Simulation summary

Q: What does TPSS give for Ga4N3As (space group Pmm2) (remark: doubtful: it includes the strain energy of another functional's geometry)?
A: The formation energy per atom is -0.25 eV per atom.

As measured, CdZn3Se4 (alloy, F-43m) has a band gap of 2.46 eV (film, 15 K, photoluminescence).
Q: What does HSE06 hybrid DFT give for CdZn3Se4 (space group P-43m) (on the lattice of MgZn3Se4)?
A: The calculated band gap E_g is 2.16 eV.

Q: What does r2SCAN meta-GGA give for InAlAsBi (space group P2221)?
A: The ρ is 5.877 g/cm3, the mean nearest-neighbour distance is 2.617 angstrom, the cell length a is 6.221 angstrom, the unit-cell parameter b is 6.247 angstrom, the c-axis length is 6.190 angstrom and the ⟨d⟩ from the Bi site to its 4 NNs is 2.788 angstrom.

Q: What does DFT (PBEsol) give for YZn2Ge (space group P4/mmm) (+2.4% biaxial strain in the (001) plane, other dimensions held)?
A: The minimum optical phonon frequency ω_min at the Γ point (imaginary modes negative) is 50.93 1/cm.

Task: estimate the DFT (PBEsol) result for ScTaB4 (space group P6/mmm).
Answer: calculated band gap E_g 0.00 eV

Q: What does MACE-MPA-0 (machine-learned potential) give for Ga2Al2B2Sb3P3 (space group C2)?
A: The compression modulus is 79 GPa.

Task: estimate the r2SCAN meta-GGA result for PdAlO2 (space group R-3m).
Answer: volume per atom 10.4 A^3/atom

Task: estimate the optPBE-vdW result for Ag2B (space group P63/mmc).
Answer: volume per atom 14.7 A^3/atom

Task: estimate the DFT (PBEsol) result for MgLi2SnSSe3 (space group Cm).
Answer: formation energy per atom -0.95 eV per atom

Q: What does DFT-LDA give for Al2Ga2AsSb3 (space group Pmm2)?
A: The volume per atom is 26.5 A^3/atom.

Task: estimate the HSE03 result for Mg2InN (space group R-3m).
Answer: calculated band gap E_g 0.00 eV

Task: estimate the HSE06 hybrid DFT result for CsKCd2OSe2 (space group Cm).
Answer: Γ-point frequency of the computational cell's topmost phonon branch 567.8 1/cm and Cs2Cd2OSe2–K2Cd2OSe2 mixing energy (C2/m endmembers as reference) 6.586 meV per atom